First-principles data

At the r2SCAN level, rhombohedral ordered Si₀.₅Ge₀.₁Sn₀.₄ (R3m) (under an applied pressure of 4 GPa) shows a volume of 24.6 Å³ per atom.
According to r2SCAN, La4SnSe3 (I4/mmm) (+1.6% uniaxial strain along [100]) has a volume of 30.9 Å³ per atom.
According to HSE06, trigonal TlMgYCl₆ (P312) has an elastic Debye temperature of 158.9 K.
At the AFQMC level, As4Se4IBr3 (Cm) shows a cohesive energy of 2.584 eV/atom.
At the r2SCAN+rVV10 level, triclinic InFeF₆ (P-1) shows a formation energy of -2.73 eV per atom.
At the PBEsol level, tetragonal V₅RuGa₂ (P-4m2) shows a volume of 13.1 Å³ per atom.
According to PBEsol, orthorhombic InS (Pnnm) (under biaxial strain of +1.6% in the (001) plane) (remark: doubtful: it relaxed to a cell whose proportions differ from the given one's by over 8%) has an energy relative to the unstrained cell of 2.965 meV/atom and a mean in-plane stress, positive in tension of 1.377 GPa.
According to r2SCAN, ZnHg5S2Te4 (P3m1) (remark: without LO-TO splitting) has a highest zone-center phonon frequency of 262 cm⁻¹.
According to MACE-MPA-0 (machine-learned potential), orthorhombic TiIr (Cmmm) has a volume of 14.9 Å³ per atom. As measured, TiIr (P4/mmm) has a volume of 15.21 Å³/atom (diffraction).
At the r2SCAN level, cubic InBi (F-43m) shows a lattice constant a of 6.757 Å, a density of 6.972 g/cm³, a mean distance to the nearest neighbour of 2.926 Å and a mean distance from Bi to its 4 nearest neighbours of 2.926 Å.
According to r2SCAN, Y2SeS2 (C2/m) has a mean electron effective mass of 0.44 electron masses.
At the r2SCAN+D4 level, monoclinic ordered Sr₀.₅Ca₀.₅Se₂ (P2/c) shows a hole mass (harmonic mean over directions) of 0.529 m_e.
According to revTPSS, Ag3AuTeSe (R3) (remark: doubtful: the gap is so narrow that the bands may be inverted) has a mean electron effective mass of 0.20 electron masses.
According to PET-OMAD-S (machine-learned potential), trigonal SrMg₅Sb₄ (P-3m1) has an elastic constant C44 of 21.21 GPa, a Poisson's ratio (Hill average) of 0.286, a longitudinal speed of sound in a polycrystal of 4.012 km/s, a transverse speed of sound in a polycrystal of 2.195 km/s and an elastic Debye temperature of 241.1 K.
At the r2SCAN+rVV10 level, hexagonal TiIrGe (P-6m2) shows a formation energy of -0.76 eV per atom.
According to PBEsol, YLu5WO12 (P1) (remark: without LO-TO splitting) has a highest zone-center phonon frequency of 789 cm⁻¹.